DFT results

crystal & space group & case & method & result & observed \\
\hline
Ir1 Pd1 & P4/mmm, #123 & - & PET-OMat-S (machine-learned potential) & ΔE_f 0.17 eV per atom & - \\
chalcopyrite ZnGeP2 & I-42d & -0.5% biaxial strain in the (110) plane & SevenNet-0 (machine-learned potential) & lowest ω_opt(Γ) (< 0 if imaginary) 88.44 cm⁻¹ & - \\
CsCd2BO3BrCl & R3 & - & Hartree-Fock & Voigt–Reuss–Hill shear modulus 9.72 GPa; VRH Young's modulus 25.93 GPa; elastic constant C11 58.97 GPa; elastic constant C12 21.05 GPa; elastic constant C13 16.19 GPa & - \\
As2 Cu1 Ga3 Te2 & P-4m2, #115 & - & HSE06 & lowest ω_opt(Γ) (< 0 if imaginary) 50.00 cm⁻¹ & - \\
Br6 K2 La1 Rb1 & R3, #146 & (0001) biaxial strain, ε = +0.5% & HSE06 & computed lowest direct bandgap 5.775 eV & - \\
ZnGeN2 & R-3m & - & r2SCAN & computed energy gap 1.26 eV & ZnGeN2 (orthorhombic, Pna21): band gap 3.3 eV (direct) \\
ZrMo2O8 & C2/c & -2.25% uniaxial strain along [001] & r2SCAN & lattice constant a 11.47 angstrom; b 7.934 angstrom; unit cell dimension c 7.312 angstrom; ρ 4.803 g/cc; average distance from each atom to its closest neighbor 1.829 angstrom; shortest Zr–neighbor distance in the first coordination shell 2.142 angstrom & ZrMo2O8 (C2/c): a = 11.433, b = 7.935, c = 7.46 Å (single crystal, single-crystal diffraction, on the paper's own axes); unstrained ZrMo2O8 (monoclinic, C2/c): density 4.771 g/cm³ (powder, X-ray density, X-ray diffraction) \\
Cu3 O1 Rb1 Se1 & P3m1, #156 & - & r2SCAN & ΔE_f -0.62 eV per atom & - \\
Ge3 Si2 Sn1 & Cm, #8 & (001) biaxial strain, ε = -2% & r2SCAN & cell volume per atom 22.9 A^3/atom & - \\
Al1 Au2 Mg1 Zn1 & P3m1, #156 & - & r2SCAN+SOC & cell volume per atom 17.9 A^3/atom & - \\
In1 Ta3 & P4/mmm, #123 & (100) biaxial strain, ε = +1.2% & r2SCAN & lowest ω_opt(Γ) (< 0 if imaginary) 106.2 cm⁻¹ & - \\
Ag1 F1 Na2 Po1 & P4/mmm, #123 & - & HSE06 & electronic density of states near the Fermi level (within about 0.4 eV) 0.043 states/eV per atom & - \\